Q: What does LDA give for WMoS2Se2 (Pm)?
A: The calculated direct gap E_g,dir is 1.255 eV.
As measured, WMoS2Se2 (alloy, P63/mmc) has an optical gap of 1.74 eV (nanostructure, UV-Vis absorbance).

Q: What does PBE give for ordered Hg0.25Mg0.75S (P3m1)?
A: The hole effective mass (harmonic mean over directions) is 0.480 m_0, the isotropic shear modulus μ (Hill approximation) is 18.07 GPa, the E_Hill is 48.77 GPa, the elastic stiffness constant C11 is 80.53 GPa and the elastic stiffness constant C12 is 45.44 GPa.

Q: What does PBE give for CeNiSi2 (Cmcm) (-1% biaxial strain in the (001) plane)?
A: The maximum distance from Si to its first-shell neighbors is 2.408 angstrom and the (001) out-of-plane strain is 0.678 %.

Task: estimate the PBEsol result for InBiS2 (P-6m2).
Answer: density of electronic states g(E) within roughly 0.2 eV on either side of the Fermi level 0.221 states/eV per atom and ⟨v_F⟩ 4.064 10⁵ m/s

Task: estimate the SevenNet-0 (machine-learned potential) result for ordered Ba0.8Ca0.2O (I4/mmm).
Answer: elastic stiffness constant C44 27.91 GPa

Task: estimate the MACE-MPA-0 (machine-learned potential) result for bcc gold.
Answer: elastic stiffness constant C11 132.8 GPa, elastic stiffness constant C12 142.8 GPa and elastic stiffness constant C44 52.00 GPa

Q: What does PET-OMat-S (machine-learned potential) give for ordered Nb0.75Ta0.25C (R-3m) (remark: without LO-TO splitting)?
A: The highest optical phonon frequency at Γ is 638 cm⁻¹.

Task: estimate the PBE result for Zn4SSeTe2 (Cm).
Answer: E_f -0.59 eV per atom

Q: What does PBE give for Li3AgC2O6 (C2/m) (at p = 12 GPa)?
A: The mean atomic volume is 9.0 Å^3/atom.

Task: estimate the r2SCAN result for huntite-type LaFe3B4O12 (-0.75% isotropic strain within the (0001) plane) (remark: not the ground state; doubtful).
Answer: hole effective mass (harmonic mean over directions) 2.516 m_0

Task: estimate the HSE06@PBE result for ordered Hf0.5Zr0.5Cl4 (P2).
Answer: calculated E_g 5.21 eV

Q: What does LDA give for AuCu3-type ScIn3 (Pm-3m) (-3.6% strain along [111], no Poisson relaxation)?
A: The density of electronic states g(E) within roughly 0.2 eV on either side of the Fermi level is 0.488 states/eV per atom.